Computed values

Compound, Symmetry, Case, Method, Cell volume per atom [Å³ per atom], expt.
ZnCdSSe, #6, uniaxial [010] strain of +2%, r2SCAN, 24.1, -
Hf4CN3, #12, "C2/m configuration, 38% heteroatomic pairs", PET-OMAD-S (machine-learned potential), 11.6, -
simple cubic Bi, Pm-3m, -, rSCAN, 34.8, Bi (R-3m): volume = 35.38 Å³/atom (diffraction)
NbCr2Si6, #21, -, PBE, 13.0, -
HfTa2C3, #71, -1.5% (001) biaxial strain, r2SCAN, 11.2, -
In2SbAsSeTe5, #6, -2% (001) biaxial strain, PBE+D3(BJ), 28.2, -
Al6N5P, #8, -, PBEsol, 11.8, -
Hf3V2S10, #164, -, PBE+D3(BJ), 19.6, -
ordered W0.5Mo0.5, #146, uniaxial [1-100] strain of +0.5%, PBE, 16.2, -
rock-salt NaCl, -, -, PBEsol, 22.0, volume = 22.43 Å³/atom (diffraction)
ordered Cd0.8Hg0.2Te, #44, -, PET-OMat-S (machine-learned potential), 36.5, -
Ta5Mo3, #155, -, r2SCAN, 17.5, -
TiAl, #166, -, LDA, 15.8, -
Li4Au2GaPb, R3m, -3% biaxial strain in the (10-10) plane, PBE, 16.6, -
K3GaO3, #12, -, PBE, 18.7, -
TaMoN2, #194, -, optB88-vdW, 10.5, -
CsScBr3, P63/mmc, -, SevenNet-l3i5 (machine-learned potential), 34.7, -
TlZnCoF6, #163, -, PBE+U, 13.7, -
Nb3WO8, Immm, -1% uniaxial strain along [010], PBEsol, 11.4, -
TaNbO5, P21/m, -, PBEsol, 13.8, -
Cd2AsCl, #156, -, PBEsol, 28.5, -
K2La2Zr3O10, I4/mmm, -, CHGNet 0.3.0 (machine-learned potential), 15.7, -
GeIn2STe3, #160, -, rev-vdW-DF2, 27.8, -
TiRuO4, P-421m, -, r2SCAN, 10.5, -